Calculated properties

| formula | space group | case | lab value | theory | result |
|---|---|---|---|---|---|
| PuRh3 | Pm-3m | (111) surface, 6.8 Å film | - | rev-vdW-DF2 | D(E) averaged from about 0.2 eV below to about 0.2 eV above EF 4.380 states/eV per atom |
| β-indium monoselenide | P63/mmc | Sc(In) defect, sublattice concentration 1/16 | undoped InSe (P63/mmc): band gap 1.34 eV (single crystal, 17 K, optical absorption edge) | DD-r²SCANH | calculated largest gap near EF 1.607 eV; calculated energy separation between the highest filled and lowest empty states 1.607 eV |
| B2 VRu | - | Au(V) defect, sublattice concentration 1/16 | - | hybrid DFT (HSE06) | D(E) averaged from about 0.4 eV below to about 0.4 eV above EF 0.707 states/eV per atom |
| VAu6Cu | Pmmm | Zn(Cu) defect, sublattice concentration 1/4 | - | PBEsol+DMFT | largest paramagnetic-state d-shell local moment at long times 3.277 Bohr magnetons; largest instantaneous d-electron local moment 3.454 Bohr magnetons |
| Mg6PtAg2(10-11) surface | P-3m1 | film thickness 11.0 Å | - | hybrid DFT (HSE06) | calculated VBM–CBM gap 0.00 eV |
| CoCuAl2(110) surface | Fm-3m | film thickness 8.2 Å | - | hybrid DFT (HSE06) | calculated VBM–CBM gap 0.00 eV |
| SrBe2PAs | I4mm | neutral Be vacancy, 25-atom cell | - | DFT-PBEsol | maximum site-projected spin moment 0.003 Bohr magnetons |
| Ta4PtNi(101) surface | P4/mcc | film thickness 7.8 Å | - | DFT (r2SCAN) | average nearest-neighbour interatomic distance 2.546 Å; distance between the top and bottom atomic planes of the slab 6.321 Å; shortest interatomic distance 2.410 Å |